Calculations on AgCu2AsTe4 (space group I-42m) with HSE06 yield a volume of 28.2 Å³/atom.
With r2SCAN, we obtain for CdTa2O6 (cadmium metatantalate) (space group Pbcn, No. 60) a volume of 12.5 Å³/atom.
Calculations on ZnTiNb2O8 (space group C2/c) with r2SCAN yield a volume of 11.1 Å³/atom.
With HSE06+D3, we obtain for chalcopyrite CuGaS2 (space group I-42d) a volume of 18.2 Å³/atom. Experimentally, CuGaS2 (I-42d) has a volume of 18.72 Å³/atom (diffraction).
With r2SCAN+rVV10, we obtain for In16SiAs15 (space group I-43m) a volume of 28.1 Å³/atom.
Calculations on Sr16Cr7RhSb8O48 (space group I4/m, No. 87) with r2SCAN+U yield a volume of 12.3 Å³/atom.
Calculations on Li7TaO6 (space group P1, No. 1) with r2SCAN yield a volume of 8.9 Å³/atom.
Calculations on BiInS (space group C2/m, No. 12) with r2SCAN+rVV10 yield a volume of 30.0 Å³/atom.